Simulation summary

| Crystal | Symmetry | System | Method | Result | expt. |
|---|---|---|---|---|---|
| V3Ge | P63/mmc, hexagonal | - | r2SCAN meta-GGA | heat of formation -0.25 eV/atom | V3Ge (cubic, Pm-3n): formation enthalpy -141.2 kJ/mol (298 K) |
| trigonal selenium | - | -1.5% [1-100] uniaxial strain | PBE+D3(BJ) | frequency of the lowest Γ-point optical mode (negative values denote imaginary frequencies) 126.5 1/cm | - |
| InPdEu | Pnma, orthorhombic | - | PBE+U | cell volume per atom 24.9 A^3/atom | volume 23.71 Å³/atom (diffraction) |
| hexagonal SnPt | - | - | DFT (PBE) | DOS near EF (about ±0.2 eV) 0.364 states/eV per atom; Fermi velocity averaged over the Fermi surface 9.719 10⁵ m/s | - |